Simulation summary

At the PET-OMat-S (machine-learned potential) level, Al1 Fe2 Ti1 (P4/mmm, No. 123) (-2.25% (100) biaxial strain) shows a lowest optical phonon at the zone centre (negative if imaginary) of 198.6 cm⁻¹. According to DFT (LDA), Co1 Cu1 S2 (P6<sub>3</sub>/mmc, No. 194) has a volume of 15 Å³ per atom. According to TM, MnCo7 (P-6m2) (remark: doubtful: it includes the strain energy of another functional's geometry) has a formation energy of 0.1 eV per atom. According to DFT (LDA), A7 P (+1% [1-100] uniaxial strain, lateral dimensions fixed) has a calculated band gap of 0.0 eV. As measured, unstrained P (black phosphorus (orthorhombic), Cmce) has a band gap of 0.33 eV (4.4 K, scanning tunneling spectroscopy). According to DFT (r2SCAN), F5 Lu1 Zn1 (C2/c, No. 15) has a volume of 14 Å³ per atom. At the SevenNet-l3i5+D3(BJ) (machine-learned potential) level, Bi2TeI (R-3m) (-0.8% biaxial strain in the (0001) plane) shows a volume of 36 Å³ per atom. At the DFT (r2SCAN) level, Au1 Rh1 Se2 (P6<sub>3</sub>/mmc, No. 194) shows a mean electron effective mass of 0.29 electron masses. According to DFT (PBEsol), Cs1 Li3 S12 Ta4 (Im-3, No. 204) has a formation energy of -1.0 eV per atom. At the RS-DDH level, C<sub>12</sub>H<sub>12</sub>N<sub>2</sub>Te<sub>2</sub> (P-1, No. 2) (2 GPa) shows a calculated smallest direct gap of 2.722 eV. According to SevenNet-0 (machine-learned potential), TiAl3-type VPt<sub>3</sub> (-1.2% (001) biaxial strain) has a volume of 15 Å³ per atom. When unstrained VPt3 (I4/mmm) is measured, the volume is 14.36 Å³/atom (diffraction). At the hybrid DFT (HSE06) level, F6 K2 La1 Na1 (I4/m, No. 87) (+1.5% (001) biaxial strain) (remark: doubtful) shows a hole mass (harmonic mean over directions) of 4.756 m_e. According to SCAN, Fe1 Ga3 Rh2 (P4/mmm, No. 123) (remark: doubtful: it includes the strain energy of another functional's geometry) has a formation energy of -0.5 eV per atom. At the DFT (r2SCAN) level, Ba1 O3 Rh1 (P6<sub>3</sub>/mmc, No. 194) shows a volume of 14 Å³ per atom. According to DFT (LDA), C15 ScNi<sub>2</sub> has a volume of 13 Å³ per atom. In the lab, it shows a volume of 13.84 Å³/atom (diffraction). According to r2SCAN+D3(BJ), Ag1 Au2 Zn1 (P4/mmm, No. 123) (remark: doubtful: it includes the strain energy of another functional's geometry) has a formation energy of -0.2 eV per atom. At the DFT (PBEsol) level, Ga1 O1 (Imm2, No. 44) shows a calculated smallest direct gap of 1.458 eV. According to r2SCAN+D3(BJ), Si2C3 (Imma) (on the lattice of Ge2C3) has a calculated band gap of 0.0 eV. At the HSE03+SOC level, C<sub>8</sub>H<sub>9</sub>BrN<sub>2</sub>O<sub>3</sub> (P-1, No. 2) (remark: doubtful) shows a hole mass (harmonic mean over directions) of 7.594 m_e. According to DFT (r2SCAN), Al4 Cr3 Mg4 (Cm, No. 8) (at the lattice parameters of Cr<sub>3</sub>Al<sub>4</sub>In<sub>4</sub>) has a net magnetic moment of 1.0 μB per atom. According to LAK, Cd3 Mg4 Mn1 S4 Te4 (Cm, No. 8) (+1.5% strain applied along the [010] axis) has a net magnetic moment of 0.3 μB per atom. According to rVV10, Mo1 Re2 Se4 Te2 (P3m1, No. 156) has a formation energy of -0.1 eV per atom. At the DFT (PBEsol) level, Mo3 W1 (P2/m, No. 10) (-0.75% strain applied along the [001] axis) shows a density of states within about 0.2 eV of the Fermi level of 0.587 states/eV per atom, a mean Fermi velocity of 7.135 10⁵ m/s, an energy relative to the unstrained cell of 1.049 meV/atom and a uniaxial stress, positive in tension of -2.751 GPa. At the HSE06+D3 level, rhombohedral Sb<sub>2</sub>Te<sub>3</sub> (R-3m, No. 166) ([11-20]–[1-100] shear strain: +1.2%) shows a calculated smallest direct gap of 0.361 eV, an energy relative to the unstrained cell of 0.431 meV/atom and a shear stress of 0.357 GPa. According to SCAN, SrMnF6 (P312) (remark: doubtful) has a hole mass (harmonic mean over directions) of 5.003 m_e. At the r2SCAN+D3(BJ) level, C<sub>10</sub>H<sub>24</sub>P<sub>2</sub>O<sub>4</sub> (C2/m, No. 12) (+1% strain applied along the [001] axis) shows an energy relative to the unstrained cell of 0.124 meV/atom and a uniaxial stress, positive in tension of -0.103 GPa. According to PET-OMat-S (machine-learned potential), tetragonal CsO<sub>2</sub> (+1.2% (001) biaxial strain) has a lowest optical phonon at the zone centre (negative if imaginary) of 92.42 cm⁻¹. At the PBEsol+DMFT level, LaMn2Si2N (Cmmm) shows a largest lasting moment of a d shell in the paramagnet of 2.007 μB and a largest instantaneous moment of a d shell of 2.603 μB. According to r2SCAN+D3(BJ), C7H8O2Te (P-1) (at 4 GPa) has a lowest optical phonon at the zone centre (negative if imaginary) of 47.48 cm⁻¹. According to DFT (r2SCAN), S (C2/m, No. 12) has a calculated band gap of 1.0 eV. In experiments on S (native sulfur, Fddd), the band gap is 2.6 eV (approximate). At the HSE06+D3(BJ) level, C<sub>6</sub>H<sub>4</sub>ClNO (P2<sub>1</sub>, No. 4) (remark: doubtful: the cell isn't fully relaxed) shows a volume of 12 Å³ per atom. According to SOGGA, NiAgCu2 (P2/m) (-1% biaxial strain in the (100) plane) has a density of states within about 0.2 eV of the Fermi level of 0.519 states/eV per atom, a mean Fermi velocity of 5.022 10⁵ m/s, an energy relative to the unstrained cell of 2.645 meV/atom and a mean in-plane stress, positive in tension of -3.327 GPa. At the BLYP level, Pb3BiO6 (R-3) shows a volume of 18 Å³ per atom.